Simulation summary

Al2FeO4 (space group Fd-3m), (001)-plane biaxial strain: +2.25%, cell clamped out of plane by PBEsol → nearest-neighbor distance averaged over all atoms 1.943 angstrom, minimum distance from Fe to its nearest neighbors 2.001 angstrom, maximum first-shell Fe–neighbour separation r_max 2.001 angstrom
SrLi4Se2Cl2 (space group P4/mmm) by r²SCAN → hole conductivity effective mass (directional harmonic mean) 1.115 m_0
BaZrIr6Si4 (space group P6/mmm) by PET-OMat-S (machine-learned potential) → formation energy -0.63 eV atom⁻¹
WRbN2F (space group P4/mmm) by PET-MAD-S 1.6 (machine-learned potential) (remark: without LO-TO splitting) → highest-frequency Γ mode without LO–TO splitting 497 cm⁻¹
Zn3Mg2O5 (space group Imm2), +1% uniaxial strain parallel to [100] by PBEsol → average volume per atom 11.9 Å³/atom
NbTaNa2O6 (space group R3), -3% (0001) biaxial strain by r²SCAN → average volume per atom 11.5 Å³/atom
cubic Si3N4 by PBE+D3 → average volume per atom 8.4 Å³/atom; vs experiment: Si3N4 (P63/m): volume = 10.40 Å³/atom (295 K, diffraction)
HfS2, 2D form by HSEsol → EA 4.97 eV
SnGe2C (space group P3m1) by r2SCAN+rVV10 → formation energy 0.52 eV atom⁻¹
Sn3MnTi5 (space group P63/mcm) by PBE → cell parameter a 8.241 angstrom, unit cell dimension c 5.499 angstrom
Ti2TaMoAl12 (space group P4/mmm), +1.5% shear strain between [110] and [001] by LDA → density of states within about 0.4 eV of the Fermi energy 0.356 states/eV per atom
TiHfNi2O6 (space group R3), +0.8% (0001) biaxial strain by PET-OMat-S (machine-learned potential) → E(ε) − E(0) 1.572 meV/atom, mean biaxial stress (tension positive) 2.936 GPa
Ga2PSb (space group Ima2) by PBE → formation energy -0.21 eV atom⁻¹
Co4Ba3Ge16 (space group I4/mmm) by PBE → magnetization M 0.00 μB per atom
HgZnSe2 (space group P3m1), -1% uniaxial strain along [0001] by PBEsol → mean lateral strain ε_lat 0.321 %
TaLaO4 (space group P2/c) by PBE → average volume per atom 14.1 Å³/atom; vs experiment: TaLaO4 (Cmc21): volume = 13.63 Å³/atom (diffraction)
MgBaNa2P2O8 (space group P-3), -2.25% (0001) biaxial strain by PBE (remark: without LO-TO splitting) → highest-frequency Γ mode without LO–TO splitting 1079 cm⁻¹
GaTlMg2 (space group F-43m) by r²SCAN → density of states within about 0.2 eV of the Fermi energy 0.380 states/eV per atom
MgZnO2 (space group F-43m) by PBEsol → calculated Eg 1.69 eV; vs experiment: Mg0.5Zn0.5O (alloy): band gap = 4.5 eV (film)
ScGaN2 (space group P3m1) by PBE → calculated Eg 2.11 eV
high cristobalite (SiO2), under an applied pressure of 1.5 GPa by non-SCC DFTB (tight binding) → average volume per atom 16.1 Å³/atom; vs experiment: SiO2 (Fd-3m) at ambient pressure: volume = 15.04 Å³/atom (diffraction)
InB2AlP4 (space group Amm2), uniaxial [001] strain of +2%, laterally clamped by PBE → calculated Eg (direct) 0.488 eV
PdIr (space group P-3m1), fixed NiPd cell by PBEsol → calculated Eg 0.00 eV
Fe2CuNi5 (space group Pmmm) by PBE → average volume per atom 11.3 Å³/atom
orthorhombic PtSi (space group Pnma), +3% (001) biaxial strain by PBE → cell parameter a 5.827 angstrom, lattice parameter b 3.744 angstrom, unit cell dimension c 5.821 angstrom, crystallographic density Dx 11.67 g cm⁻³, nearest-neighbor distance averaged over all atoms 2.441 angstrom, minimum distance from Si to its nearest neighbors 2.441 angstrom; vs experiment: PtSi (Pnma): a = 5.595, b = 3.603, c = 5.932 Å (diffraction, on the paper's own axes); unstrained PtSi (MnP type, Pnma): density = 12.394 g/cm³ (X-ray density)
hieratite (K2SiF6) by PBEsol → cell parameter a 8.089 angstrom, crystallographic density Dx 2.765 g cm⁻³, nearest-neighbor distance averaged over all atoms 1.965 angstrom, minimum distance from K to its nearest neighbors 2.877 angstrom, maximum first-shell K–neighbour separation r_max 2.877 angstrom; vs experiment: a = 8.174 Å (K2PtCl6 type), density = 2.66 g/cm³ (cubic)
Mo3ReS8 (space group P-6m2), +3% biaxial strain in the (0001) plane by PBE → magnetization M 0.03 μB per atom
MoPt2-type Ni2V by WC → density of states within about 0.2 eV of the Fermi energy 0.848 states/eV per atom, average electron speed at the Fermi level 3.514 10⁵ m/s
Nb2Ta2Co4Si7 (space group I4/mmm) by PBE → formation energy -0.66 eV atom⁻¹
Co3Ti3GeSi2 (space group P-6) by PBEsol → calculated Eg 0.00 eV
HfSnSeS3, sheet, -0.8% uniaxial strain in its plane, at right angles to a shortest lattice vector by revPBE → EA 6.03 eV
rutile GeO2, +0.5% (001) biaxial strain by PBEsol → average volume per atom 9.5 Å³/atom; vs experiment: unstrained GeO2 (P42/mnm): volume = 9.21 Å³/atom (diffraction)